HSE run on NbTaSrBa3Se9 (No. 156) finished: ΔHf = -1.49 eV per atom
GGA-PBEsol run on Ru2TiWC4 (No. 25) finished: wavenumber of the lowest-lying optical phonon at the Brillouin zone centre (negative if imaginary) = 124.9 cm-1, total EPC strength λ = 0.347, electronic mean free path at room temperature = 9.086 nm
HSE run on Al2Ga5PAs6 (No. 160) finished: calculated minimum direct band gap = 1.798 eV
HSE run on CuRb3I2 (No. 71) (remark: without LO-TO splitting) finished: highest Γ-point phonon frequency = 74 cm-1
optB88-vdW run on ZrS (P4/nmm), -0.8% biaxial strain in the (110) plane finished: atomic volume = 17.8 Å^3/atom; vs experiment: unstrained ZrS (P4/nmm): volume = 19.88 Å³/atom (diffraction)
HSE run on Sc2RuPd (P4/mmm) finished: average electron speed at the Fermi level = 7.027 10⁵ m/s, isotropic shear modulus μ (Hill approximation) = 65.40 GPa, Hill Young's modulus EH = 169.0 GPa, single-crystal elastic constant C11 = 253.8 GPa, single-crystal elastic constant C12 = 81.94 GPa, single-crystal elastic constant C13 = 79.54 GPa
HSE run on α-VBiPbO5, at a pressure of 2.5 GPa finished: calculated minimum direct band gap = 3.979 eV
GGA-PBEsol run on ZrCaK2S4 (No. 10) finished: ΔHf = -1.70 eV per atom
GGA-PBEsol run on ZnLi2Cl2Br2 (No. 65) finished: electron band mass = 0.52 m0
TM run on β-manganese monoboride finished: electronic density of states near the Fermi level (within about 0.2 eV) = 0.425 states/eV per atom, spin polarisation of the electronic states near the Fermi level = 30.83 %, largest local magnetic moment (spin contribution) = 1.987 Bohr magnetons
GGA-PBEsol run on Au3Ag3Pt2 (No. 69) finished: ΔHf = -0.01 eV per atom
PET-MAD-S 1.6+D3(BJ) (machine-learned potential) run on LuNa3F6 (No. 146) finished: ΔHf = -3.58 eV per atom
MACE-MPA-0 (machine-learned potential) run on AlGa2BSb4 (No. 156), +1% (0001) biaxial strain finished: wavenumber of the lowest-lying optical phonon at the Brillouin zone centre (negative if imaginary) = 39.30 cm-1
r²SCAN run on Si3CO8 (C2) finished: atomic volume = 14.0 Å^3/atom
GGA-PBEsol run on α-Zn2V2O7 (C2/c), -1% uniaxial strain along [001] finished: E(ε) − E(0) = 0.457 meV/atom, σ_uniaxial (tensile > 0) = -1.093 GPa
PET-MAD-S 1.6 (machine-learned potential) run on PdBa2Ge (No. 38) finished: isotropic shear modulus μ (Hill approximation) = 12.92 GPa, Hill Young's modulus EH = 34.69 GPa, Poisson's ratio νH in the Hill approximation = 0.342, longitudinal sound speed in the polycrystalline material = 3.029 km/s, S-wave velocity of the polycrystalline material = 1.484 km/s, θD from the mean sound velocity = 156.1 K
optPBE-vdW run on Pd2K4S3O3 (No. 8) finished: ΔHf = -0.86 eV per atom
PET-OMAD-S (machine-learned potential) run on BeMgGe2P4 (No. 82) finished: K0 = 77 GPa
GGA-PBEsol run on Nb5TiN3 (No. 8) finished: electronic density of states near the Fermi level (within about 0.2 eV) = 0.345 states/eV per atom, isotropic shear modulus μ (Hill approximation) = 136.0 GPa, Hill Young's modulus EH = 348.8 GPa, Poisson's ratio νH in the Hill approximation = 0.282, longitudinal sound speed in the polycrystalline material = 7.542 km/s, S-wave velocity of the polycrystalline material = 4.153 km/s
DD-PBE0 run on MgAcGeBr (R-3m), at 1.5 GPa finished: calculated minimum direct band gap = 1.551 eV
HSE run on Ta3NaCs2O9 (No. 164) finished: calculated Eg = 3.33 eV
HSE run on Co2N (dicobalt nitride) (No. 58), +1.8% [010]/[100] shear strain (remark: without LO-TO splitting) finished: highest Γ-point phonon frequency = 659 cm-1
HISS run on SnNiRhCd (No. 216) finished: electronic density of states near the Fermi level (within about 0.2 eV) = 0.396 states/eV per atom, average electron speed at the Fermi level = 8.741 10⁵ m/s, isotropic shear modulus μ (Hill approximation) = 21.85 GPa, Hill Young's modulus EH = 62.72 GPa, single-crystal elastic constant C11 = 164.5 GPa, single-crystal elastic constant C12 = 160.1 GPa
GGA-PBEsol run on antiperovskite Ca3SnO (Pm-3m), +1.5% biaxial strain in the (111) plane, other dimensions held finished: wavenumber of the lowest-lying optical phonon at the Brillouin zone centre (negative if imaginary) = 105.6 cm-1